First-principles data

| Crystal | Space group | System | experimental value | Method | Remark | Result |
|---|---|---|---|---|---|---|
| cubic Rb₄ClF₃ | Pm3̄m | - | - | PBE+D3 | - | transverse speed of sound in a polycrystal 1.744 km/s; elastic Debye temperature 191.6 K |
| tetragonal LaCu₂Ge₂ (lanthanum copper germanide) | I4/mmm | neutral point defect Hᵢ, 25-atom cell | - | PBE+D3(BJ) | - | density of states within about 0.4 eV of the Fermi level 0.230 states/eV per atom |
| rhombohedral ordered Sn₀.₂₅Si₀.₇₅(112̄0) slab | R3m | 12.2 Å film, hydrogen-capped | - | rVV10 | - | ionization potential 4.7 eV |
| MoSe₂ (molybdenum selenide) | - | point defect Fe(Mo) in a sheet, 25% Fe | - | PBE | - | electron affinity 4.7 eV |
| monoclinic ordered WS₀.₅Se₁.₅ | P2/m | - | - | GLLB-SC | - | hole mass (harmonic mean over directions) 0.826 m_e |
| C | - | point defect N(C) in a sheet, under +1.5% of biaxial strain in its plane, 12.5% N | - | PBEsol | doubtful | net spin moment of the cell 0.166 μB; largest spin moment on one atom 0.021 μB |
| SnTiO4 | I41md | (110) surface, 7.1 Å film | - | PBE | - | mean distance to the nearest neighbour 1.923 Å; distance between the film's outermost nuclei 6.719 Å; shortest distance between two atoms 1.823 Å |
| rock salt PbSe | - | neutral point defect V(Se), 32-atom cell | - | PBE0 | - | largest spin moment on one atom 0.000 μB |
| monoclinic In₆Al₂N₇As | Cm | point defect Mg(In) (site 5 of 6), 1 in 12 | - | PBE | - | density of states within about 0.4 eV of the Fermi level 0.041 states/eV per atom |
| orthorhombic SnGeSi₄ | Imm2 | - | - | PET-OMAD-S (machine-learned potential) | - | shear modulus (Hill average) 38.26 GPa; Young's modulus (Hill average) 97.65 GPa; Poisson's ratio (Hill average) 0.276; Vickers hardness (empirical estimate) 5.777 GPa; longitudinal speed of sound in a polycrystal 5.762 km/s; transverse speed of sound in a polycrystal 3.203 km/s |
| orthorhombic intermetallic AuIn₄(1 1 0) slab | Ccce | 8.6 Å film | - | PBE | - | work function 3.9 eV |
| trigonal In₂NP(112̄0) slab | P3m1 | 3.9 Å film | - | HSE06 | - | calculated smallest direct gap 2.537 eV |
| cubic intermetallic Ni₃In(1 1 1) slab | Pm3̄m | 6.5 Å film | bulk Ni3In (P63/mmc): band gap = 0 eV (a metal, no gap) | RPBE | - | calculated band gap 0.0 eV |
| KRbH2 | P4/mmm | Sr substituting for K, 1 in 8 | - | RPBE | - | calculated widest gap near the Fermi level 2.699 eV; calculated gap between filled and empty levels 0.000 eV |
| hexagonal MnTe (manganese telluride) | P6₃/mmc | neutral point defect Mnᵢ, 32-atom cell | - | r2SCAN+rVV10 | not the ground state | density of states within about 0.4 eV of the Fermi level 0.551 states/eV per atom; spin polarisation near the Fermi level 1.22 %; net spin moment of the cell 68.44 μB; largest spin moment on one atom 4.011 μB |
| orthorhombic NbPS | Immm | - | volume = 16.08 Å³/atom (diffraction) | PBEsol | - | volume 16 Å³ per atom |